Calculated properties

Sr3Mn2O8 (R-3m), lattice parameters set to Ba3Mn2O8 values by HSE06 → calculated band gap 3.28 eV
RbAu3S2 (C2/m) by HSE06@PBE → calculated band gap 2.09 eV
PdNiAu2Sn4 (P-3m1), (0001) biaxial strain, ε∥ = +2.4%, ε⊥ = 0 by PBEsol → calculated band gap 0.00 eV
MgGeSn2N4 (C2), +1.5% shear strain between [001] and [010] by PBE → calculated band gap 0.83 eV
SnGeSc2Sb2S8 (C222), +4.5% equibiaxial strain in (001) by PBE → calculated band gap 0.16 eV
GeSi3O8 (P3), +2% equibiaxial strain in (10-10) by HSE06@PBE → calculated band gap 6.15 eV
tungsten mononitride (F-43m), at p = 8 GPa by r2SCAN → calculated band gap 0.00 eV
InAlP2 (P-4m2) by r2SCAN+rVV10 → calculated band gap 1.85 eV [measured: In0.5Al0.5P (zincblende random alloy, F-43m): smallest direct gap 2.6 eV (film, low-temperature optical absorption)]
LaGaO3 (Imma), -0.75% uniaxial strain along [001] by HSE06 → calculated band gap 4.91 eV [measured: unstrained LaGaO3 (orthorhombic perovskite, Pnma): band gap 4.4 eV]
PtNi3SiGe3 (Pm), +3% shear strain between [100] and [010] by PBE → calculated band gap 0.00 eV
Pt2GeSi (Pmc21), [001]–[100] shear strain: +3.38% by PBE → calculated band gap 0.00 eV
wurtzite indium antimonide (P63mc), +2.4% [1-100] uniaxial strain by LDA → calculated band gap 0.00 eV [measured: unstrained InSb (zinc blende, F-43m): band gap 0.23 eV (literature experimental data extrapolated to 0 K)]
BaCaTi2O6 (Amm2), lattice parameters set to BaSrTi2O6 values by PBEsol → calculated band gap 2.09 eV
SnGeSSe, sheet, strained +1% along both in-plane axes by HSEsol → calculated band gap 1.38 eV
wurtzite lithium chloride, [0001]–[11-20] shear strain: +4.5% by HSE06@PBE → calculated band gap 7.26 eV [measured: unstrained LiCl (Fm-3m): band gap 9.4 eV]
wurtzite SiGe by GW (G0W0 from PBEsol) → calculated band gap 0.88 eV [measured: Si0.5Ge0.5 (alloy, amorphous): optical gap 1.43 eV (film, hydrogenated a-Si,Ge:H, about 50 at.% Ge, magnetron sputtered, Tauc plot)]
Ag3AuCu2Sn2 (Amm2), at p = 20 GPa by LAK → calculated band gap 0.00 eV
InGaCuO4 (R3m) by revPBE → calculated band gap 0.00 eV
vacancy-ordered double perovskite rubidium hafnium chloride (Fm-3m) by HSE06@PBE → calculated band gap 5.73 eV
InAlPAs (R3m) by r2SCAN → calculated band gap 1.28 eV
CdHgTe2 (Pmc21) by PBEsol → calculated band gap 0.00 eV
Pb6HgZnSe8 (P2/m) by HSE06@PBE → calculated band gap 1.24 eV
Sn2Ge2SeS (P4mm) by PBEsol → calculated band gap 0.00 eV
Li2TaNbO6 (P4/m), at p = 5 GPa by HSE06@PBE → calculated band gap 3.92 eV